formula	symmetry	case	measured	method	V/N [Å^3/atom]
HfZrP2S2	Imm2	-	-	r²SCAN	17.9
Rh₂GaB₂ (rhodium gallium boride)	I4/mmm	-	-	r²SCAN	11.1
Li-Pd-Al compound LiPdAl₂	Fm3̄m	-	volume = 13.81 Å³/atom (diffraction)	DFT-LDA	13.5
Y₂PdTe (yttrium palladium telluride)	R3̄m	-	-	HSE	27.0
La₆MoO₁₂ (lanthanum molybdenum oxide)	R3̄	at 6 GPa	-	PET-MAD-S 1.6 (machine-learned potential)	15.2
Nb-Mo compound NbMo	Cmmm	-	-	r²SCAN	16.7
BeCdGe₂P₄	I4̄	-	-	r²SCAN	19.9
Mn-Co-Ga compound MnCo₃Ga₄	P4/mmm	+3% axial strain in the [001] direction	-	GGA-PBEsol	11.9
SnGeO₄	P2₁/c	-	-	r²SCAN	9.8
La-Co-Sn compound La₃CoSn	Pm3̄m	+1.6% (111) biaxial strain	-	OFR2	29.2
sodium trichlorostannate (NaSnCl₃)	R3c	-	-	r²SCAN	30.1
Ca-Mg-Au-Al compound CaMgAu₂Al	I4̄m2	-	-	GGA-PBEsol	20.8
La₂MgO₂ (lanthanum magnesium oxide)	I4/mmm	-	-	mBEEF	24.1
HfZr₂N (hafnium zirconium nitride)	Immm	-	-	optPBE-vdW	18.2
Nb2H	C2/m	-	-	HSEsol	12.4
Ir-Rh-Cd-In compound IrRhCdIn	F4̄3m	-	-	GGA-PBEsol	16.2